Calculated properties

Formula  Symmetry  System  Functional  Remark  Result  observed
zinc-blende Si<sub>0.5</sub>Ge<sub>0.5</sub>(110) surface  -  H-terminated 4.0 Å slab  r²SCAN  -  computed minimum direct band gap 2.438 eV  -
LiSbSe2  P21/m  (010) surface, 8.6 Å film  HSE06@PBE  -  EA 4.43 eV  -
O<sub>5</sub>Ta<sub>2</sub>(010) surface  No. 59  6.5 Å thick layer  GGA-PBE  -  EA 3.60 eV  O5Ta2 (phase not stated): electron affinity = 3.3 eV
HfO<sub>8</sub>Ti<sub>2</sub>Zr  No. 8  -  r²SCAN  -  unit-cell parameter a 10.85 angstrom; cell length b 3.892 angstrom; c-axis length 7.775 angstrom  -
C<sub>3</sub>MoSi<sub>2</sub>  No. 156  antimony replacing silicon (site 1 of 2), 25% Sb substitution  WC  -  near-Fermi-level density of states (DOS, window half-width ≈ 0.4 eV) 0.417 states/eV per atom  -
AuCu<sub>2</sub>PdSn<sub>2</sub>  No. 107  -  PET-OMAD-S (machine-learned potential)  -  elastic constant C<sub>44</sub> 32.53 GPa  -
NaLiNb2O6  R3  -  GGA-PBE  doubtful: it includes the strain energy of another functional's geometry  mixing enthalpy with respect to R-3 LiNbO<sub>3</sub> and R-3 NaNbO<sub>3</sub> 9.014 meV atom⁻¹  -
Na2O6IBr  P21  -  GGA-PBEsol  -  average distance d<sub>avg</sub> from Br to the 3 nearest atoms 1.686 angstrom; average distance d<sub>avg</sub> from I to the 3 nearest atoms 1.827 angstrom  -
hexagonal GeSb<sub>2</sub>Te<sub>4</sub>  No. 166  -  PET-OMat-S (machine-learned potential)  -  V/N 30.0 Å3/atom  -
α-LiAlO2  R-3m  -  GGA-PBEsol  -  unit-cell parameter a 2.803 angstrom; c-axis length 14.19 angstrom  a = 2.799, c = 14.18 Å
ordered W<sub>0.5</sub>Mo<sub>0.5</sub>Al<sub>5</sub>  No. 149  zinc replacing aluminum (site 3 of 5), sublattice concentration 1/30  GGA-PBE  -  substitutional energy 0.42 eV  -
As<sub>2</sub>GaIn<sub>2</sub>N(100) surface  No. 44  5.9 Å thick layer  GGA-PBE  -  ionization energy 4.87 eV  -
In2Ga5As7  P1  neutral As-on-Ga antisite (site 3 of 5), 28-atom cell, from the pure elements  DFT-LDA  doubtful: it includes the strain energy of another functional's geometry  formation energy E<sub>f</sub> 1.61 eV  -
L10 FeNi  No. 123  -  MEAM (force field)  -  K<sub>0</sub> 180 GPa  -
CGeSi<sub>2</sub>(11-20) surface  No. 156  5.2 Å thick layer  GGA-PBE  doubtful: it includes the strain energy of another functional's geometry  surface energy σ 0.47 J/m^2  -
O<sub>6</sub>Pb<sub>2</sub>SSe  -  2D sheet  GGA-PBEsol  doubtful: the cell and its end members may not have kept one structure  mixing energy relative to isostructural PbSeO<sub>3</sub> and PbSO<sub>3</sub> sheets 1.757 meV atom⁻¹  -